Computed values

Task: estimate the AM05 result for YWO4 (space group No. 65) (-1% equibiaxial strain in (001)).
Answer: electronic DOS in a window of about ±0.2 eV centered on the Fermi energy 0.404 states/eV per atom

Task: estimate the OFR2 result for HoCo3B2 (space group No. 191) (remark: doubtful: the cells may be in different spin or electronic states, so their differences needn't come from the stated change).
Answer: net spin moment 0.71 μB per atom
Measurements on it find a saturation moment per atom of 1.627 μB (magnetization at 4.2 K up to 7 T).

Q: What does HISS give for Ra4S3O (space group No. 12)?
A: The V/N is 31.6 Å³/atom.

Q: What does r2SCAN give for scheelite-type yttrium orthovanadate (space group No. 88)?
A: The calculated E_g is 3.17 eV.
As measured, YVO4 (zircon, I41/amd) has a band gap of 3.8 eV (single crystal, optical absorption and reflectance).

Q: What does r2SCAN give for CaAsPN4 (space group Cc)?
A: The lowest Γ-point phonon frequency excluding acoustic modes (imaginary reported as negative) is 107.0 1/cm, the ε_∞ (isotropic average) is 4.483 and the zero-frequency electronic refractive index (directional average) is 2.117.

Task: estimate the PBEsol result for YAgZnAl2 (space group I4mm).
Answer: electronic DOS in a window of about ±0.2 eV centered on the Fermi energy 0.423 states/eV per atom, arithmetic mean of the Voigt and Reuss shear moduli 42.57 GPa, E_VRH 110.5 GPa, elastic stiffness c11 141.1 GPa, elastic stiffness c12 48.78 GPa and elastic stiffness c13 78.43 GPa

Q: What does MACE-MPA-0 (machine-learned potential) give for V3Mo3Ge2 (space group No. 155)?
A: The arithmetic mean of the Voigt and Reuss shear moduli is 99.53 GPa, the E_VRH is 254.4 GPa, the elastic stiffness c11 is 311.5 GPa, the elastic stiffness c12 is 120.8 GPa, the elastic stiffness c13 is 131.8 GPa and the elastic stiffness c33 is 331.2 GPa.

Q: What does r2SCAN+SOC give for Sc3OsRuAu (space group I4/mmm)?
A: The enthalpy of formation is -0.72 eV/atom.

Q: What does HSEsol+SOC give for Ca2PdAgP2 (space group No. 187)?
A: The calculated E_g is 0.00 eV.

Task: estimate the BEEF-vdW result for SrPt2Au3 (space group No. 191).
Answer: V/N 21.4 Å³/atom

Q: What does Stillinger-Weber (force field) give for ordered Hg0.25Zn0.75Te (space group No. 8)?
A: The V/N is 29.6 Å³/atom.

Task: estimate the PBEsol result for HfTi3C4 (space group Pm-3m).
Answer: electronic DOS in a window of about ±0.2 eV centered on the Fermi energy 0.145 states/eV per atom, arithmetic mean of the Voigt and Reuss shear moduli 185.5 GPa, E_VRH 448.7 GPa, elastic stiffness c11 537.6 GPa, elastic stiffness c12 117.8 GPa and elastic stiffness c44 170.7 GPa

Task: estimate the PBEsol result for Sr2ZnNBi (space group No. 11).
Answer: enthalpy of formation -0.71 eV/atom

Task: estimate the r2SCAN result for Au2HPS4 (space group No. 1) (+1% equibiaxial strain in (001)).
Answer: lowest Γ-point phonon frequency excluding acoustic modes (imaginary reported as negative) 44.87 1/cm, ε_∞ (isotropic average) 4.734 and zero-frequency electronic refractive index (directional average) 2.176

Q: What does r2SCAN give for RhNi2Al3 (space group P-3m1)?
A: The bulk resistivity at room temperature is 10.7 μΩ·cm.

Q: What does r2SCAN give for NaScO2 (space group No. 194) (remark: without LO-TO splitting)?
A: The highest phonon wavenumber at q = 0 (without LO–TO splitting) is 633 1/cm.